According to PBEsol+D3, rutile-type ZnF2 (+2% (001) biaxial strain) has an average volume per atom of 12 Å3/atom. Experimentally, unstrained ZnF2 (P42/mnm) has a volume of 11.55 Å³/atom (diffraction). According to r²SCAN, hcp Mg (+1.5% biaxial (0001) strain at constant perpendicular cell length) has a density of states within about 0.2 eV of the Fermi energy of 0.397 states/eV per atom, a mean Fermi velocity ⟨vF⟩ of 9.285 10⁵ m/s, a ħω_p (directional average) of 7.420 eV, a ħω_p,ab of 7.297 eV, a ħω_p,c of 7.659 eV and a bulk resistivity × MFP, directional mean of 10.44 10⁻¹⁶ Ω m².